When SmAg(C2O4)(SO4)·2H2O in P21/c, monoclinic is calculated with r²SCAN+rVV10, the volume is 10.4 Å³ per atom.
When NaBi3O2(PO4)2 in P1 is calculated with r²SCAN shifted to the HSE06 gap + spin-orbit coupling, the onset of direct absorption at 1 per μm is 4.11 eV, the calculated onset above band gap is 0.06 eV, the onset of direct absorption at 10 per μm is 4.67 eV, the direct absorption at 589 nm is 0.00 per μm and the efficiency of an ideal solar cell 0.5 μm thick by direct absorption is 0.0 %.
We ran r²SCAN on PdSnF6 in P-31c, trigonal and found that its sizes of spin moments (with spin-orbit coupling, Pd) is 1.45 μB.
When Hg3Sb2At2 in P-1, triclinic is calculated with r²SCAN+rVV10, the energy above hull is 19 meV/atom, the density is 8.72 g/cm³ and the formation energy with spin-orbit coupling is -0.083 eV/atom.
When CsPN2 in C2/c, monoclinic is calculated with r²SCAN, the electron density of states mass is 0.48 m_e, the effective density of conduction states at 300 K is 8.4e+18 per cm³, the distance to the next conduction band is 0.41 eV, the hole mass is 2.2 m_e, the hole density of states mass is 6.0 m_e and the effective density of valence states at 300 K is 3.7e+20 per cm³.
When Ir5Ga6 in Immm, orthorhombic is calculated with r²SCAN, the calculated band gap is 0.00 eV.
When TlPbBiS3 in P21/m is calculated with r²SCAN+rVV10, the distance to the next valence band is 0.08 eV.
We ran r²SCAN on Ba5(O2)(PO4)3 in P63/m, hexagonal and found that its energy above hull is 0.0 meV/atom, its cohesive energy is 5.68 eV/atom and its density is 4.77 g/cm³.
We ran r²SCAN+U on Rb3Li2UCl9 in P-3m1 and found that its magnetic moment is 0.13 μB per atom.
When KPbSnBr6 in P-31c is calculated with r²SCAN+rVV10, the other spins edge below the valence band top is 1.21 eV and the other spins edge above the conduction band bottom is 2.34 eV.
We ran r²SCAN on Sc6AgGa5 in Cmmm, orthorhombic and found that its absorption of a small sphere in water (400 to 700 nm) is 15 μm²/μm³ and its absorption of a small sphere in water (700 to 1350 nm) is 3.7 μm²/μm³.
We ran HSE06 on CaSn2S5 in P-1, triclinic and found that its calculated band gap is 1.73 eV.
We ran r²SCAN on K3LaTe2O9 in P63/mmc, hexagonal and found that its field gradient Vzz (La) is -2.73 ×10²¹ V/m², its field gradient's asymmetry (La) is 0.00, its quadrupole coupling size (La) is 13.6 MHz, its highest NQR line (La) is 2.91 MHz, its field gradient Vzz (Te) is 3.61 ×10²¹ V/m² and its field gradient's asymmetry (Te) is 0.00.
When KSbOSe in Cc is calculated with r²SCAN+rVV10, the energy above hull is 41 meV/atom, the cohesive energy is 3.54 eV/atom, the density is 4.11 g/cm³ and the formation energy with spin-orbit coupling is -1.220 eV/atom.
When V12Al3Ge in Pmmm, orthorhombic is calculated with r²SCAN, the plasma frequency is 1.74 eV, the rms Fermi velocity is 1.25 ×10⁵ m/s, the resistivity times mean free path is 22.3 ×10⁻¹⁶ Ω m², the lowest plasma frequency is 1.68 eV, the highest plasma frequency is 1.84 eV and the resistivity times mean free path along best axis is 20.6 ×10⁻¹⁶ Ω m².
We ran r²SCAN+rVV10 on Ta2MoTe2S4 in P3m1, trigonal and found that its electrons per atom (filled shells, Ta 5d) is 3.8, its electrons per atom (filled shells, Mo 4d) is 5.5, its band centre from the Fermi level (filled shells, Mo 4d) is -2.21 eV, its electrons per atom (filled shells, Te 5s) is 1.8, its band centre from the Fermi level (filled shells, Te 5s) is -11.21 eV and its electrons per atom (filled shells, Te 5p) is 4.0.
When Cs2PbMnCl6 in Fm-3m, cubic is calculated with r²SCAN+U+rVV10, the nearest neighbours (Mn–Cl) is 2.52 Å, the nearest neighbours (Pb–Cl) is 2.83 Å and the nearest neighbours (Cs–Cl) is 3.78 Å.
We ran r²SCAN on LaCu4In in F-43m, cubic and found that its bulk over shear modulus is 2.50, its longitudinal sound speed is 4.27 km/s, its transverse sound speed is 2.18 km/s, its mean sound speed is 2.44 km/s, its Debye temperature is 285 K and its minimum lattice thermal conductivity is 0.74 W/(m K).
We ran r²SCAN+rVV10 on Ni(SCN)2 in C2/m, monoclinic and found that its mean field temperature is 101 K, its Curie Weiss temperature is 75 K, its magnon bandwidth is 47 meV, its fastest magnon speed is 5.3 km/s and its slowest magnon speed is 0.61 km/s. Experiment gives Ni(SCN)2 (C2/m) a Curie-Weiss temperature of 29 K (from the magnetic susceptibility, on a powder).
We ran r²SCAN+rVV10 on Cs2Cu2TiSe4 in P42/mcm, tetragonal and found that its gap slope with pressure is -11.6 meV/GPa, its calculated gap slope with log volume is 0.40 eV, its calculated least direct gap slope with log volume is 1.34 eV and its hydrostatic bulk modulus is 34.5 GPa.
When NiGa5 in I4/mcm, tetragonal is calculated with r²SCAN (remark: metallic, and in good metals electrons carry most of the heat), the bulk over shear modulus is 1.74, the longitudinal sound speed is 4.75 km/s, the transverse sound speed is 2.71 km/s, the mean sound speed is 3.01 km/s, the Debye temperature is 358 K and the minimum lattice thermal conductivity is 0.90 W/(m K).
We ran r²SCAN on Cs3ZnF6 in C2/m, monoclinic and found that its volume is 20.6 Å³ per atom.
When Sr4TiOsO8 in Cmmm, orthorhombic is calculated with r²SCAN, the magnetisation is 0.12 T and the spin polarisation at Fermi level is -100 %.
We ran r²SCAN on Ti6CoIn2 in P-62m and found that its electrons per atom (filled shells, Ti 3d) is 2.9, its band centre from the Fermi level (filled shells, Ti 3d) is -1.20 eV, its electrons per atom (filled shells, Co 3d) is 7.9, its band centre from the Fermi level (filled shells, Co 3d) is -2.31 eV, its electrons per atom (filled shells, In 5s) is 1.2 and its band centre from the Fermi level (filled shells, In 5s) is -5.85 eV.
We ran r²SCAN on Na3Cr2TiSe6 in C2/m and found that its calculated least direct gap is 0.38 eV.
When Zr5Bi3N in P63/mcm, hexagonal is calculated with r²SCAN (remark: metallic, and in good metals electrons carry most of the heat), the bulk over shear modulus is 2.28, the longitudinal sound speed is 4.23 km/s, the transverse sound speed is 2.23 km/s, the mean sound speed is 2.49 km/s, the Debye temperature is 269 K and the minimum lattice thermal conductivity is 0.64 W/(m K).
When Fr2RbEuCl6 in R-3m, rhombohedral is calculated with r²SCAN+rVV10, the formation energy is -2.34 eV per atom.
When the Mössbauer hyperfine parameters of 119Sn in La2Ag2Sn in Immm, orthorhombic is calculated with r²SCAN, the isomer shift against CaSnO3 or SnO2 (Sn) is 1.75 mm/s, the quadrupole splitting (Sn) is 0.65 mm/s, the field gradient Vzz (Sn) is -7.67 ×10²¹ V/m² and the field gradient's asymmetry (Sn) is 0.42.
We ran r²SCAN on CoZnSb in F-43m, cubic and found that its reflectance (450 nm) is 46 %, its reflectance (550 nm) is 50 %, its reflectance (633 nm) is 52 % and its reflectance (650 nm) is 50 %.
We ran r²SCAN on YZrPd4Al2 in P-6m2, hexagonal and found that its volume is 17.9 Å³ per atom.
When Ca2NbIr4Ge3 in P-4m2, tetragonal is calculated with r²SCAN, the states at the Fermi level is 0.67 per eV per atom.
When Cs3RbMo2O8 in P-3m1, trigonal is calculated with r²SCAN, the mean Bader basin volume (Cs) is 36.8 Å³, the mean Bader basin volume (Rb) is 24.8 Å³, the mean Bader basin volume (Mo) is 11.4 Å³ and the mean Bader basin volume (O) is 19.8 Å³.